DFT results

LDA run on ZrSn2Te6 (R-3) finished: V/N = 30 Å³ per atom
HSE run on tetragonal Sc3Ni2Zn (P4/mmm, No. 123) finished: V/N = 17 Å³ per atom
LDA run on cubic Mg3BeTe4 (P-43m, No. 215) finished: V/N = 29 Å³ per atom
MACE-MPA-0 (machine-learned potential) run on hexagonal MoAl (P63/mmc, No. 194) finished: V/N = 16 Å³ per atom
PET-OMAD-S (machine-learned potential) run on Au2AgSn2 (P-3m1) finished: V/N = 22 Å³ per atom
GFN1-xTB (tight binding) run on alpha-Ti (P63/mmc), +2% uniaxial strain along [0001] finished: V/N = 18 Å³ per atom; vs measured: unstrained Ti (P63/mmc): volume 17.66 Å³/atom (diffraction)
r2SCAN+SOC run on trigonal Ga4B2As3Sb3 (P3m1, No. 156) finished: V/N = 23 Å³ per atom
CAM-B3LYP run on NaBaAs (F-43m) finished: V/N = 35 Å³ per atom
HSE06+D3(BJ) run on orthorhombic Ti3TeSe (Cmcm, No. 63) finished: V/N = 18 Å³ per atom
optB88-vdW run on BiGaF6 (R-3) finished: V/N = 14 Å³ per atom
Tersoff (force field) run on tetragonal SiC (carborundum) (P42/mnm, No. 136) finished: V/N = 11 Å³ per atom; vs measured: SiC (R3m): volume 10.33 Å³/atom (diffraction)
HSE06+D3(BJ) run on monoclinic NbW2S4Te2 (Cm, No. 8), at 3 GPa finished: V/N = 18 Å³ per atom
PET-OMat-S (machine-learned potential) run on monoclinic Si5Ge (P21, No. 4) finished: V/N = 19 Å³ per atom
MEAM (force field) run on tetragonal Ti3Pt4 (I4/mmm, No. 139), -1.6% uniaxial strain along [100] finished: V/N = 16 Å³ per atom
LDA run on NaN3 (P4/mmm) finished: V/N = 12 Å³ per atom
non-SCC DFTB (tight binding) run on rutile-type silicon dioxide, -3% uniaxial strain along [100] finished: V/N = 7 Å³ per atom; vs measured: unstrained SiO2 (P42/mnm): volume 7.75 Å³/atom (diffraction)
r²SCAN run on tetragonal HfZr5Rh4Cu2 (I4mm, No. 107), +4.5% biaxial strain in the (110) plane finished: V/N = 18 Å³ per atom
optB88-vdW run on YHSeS (Pm) finished: V/N = 23 Å³ per atom
vdW-DF3-opt1 run on rhombohedral SrZnAsI (R-3m, No. 166) finished: V/N = 29 Å³ per atom
r²SCAN run on CoPSe (Pmn21) finished: V/N = 15 Å³ per atom
GGA-PBEsol run on SnGeO4 (Pmn21) finished: V/N = 11 Å³ per atom
r²SCAN run on monoclinic MgHfSiO5 (Cc, No. 9) finished: V/N = 12 Å³ per atom
SevenNet-l3i5 (machine-learned potential) run on Rb2MnSnS4 (I-42m) finished: V/N = 28 Å³ per atom
GGA-PBEsol run on monoclinic Ag2ZnSiO4 (Pc, No. 7), -1.5% biaxial strain in the (001) plane finished: V/N = 13 Å³ per atom; vs measured: unstrained Ag2ZnSiO4 (Pc): volume 12.98 Å³/atom (diffraction)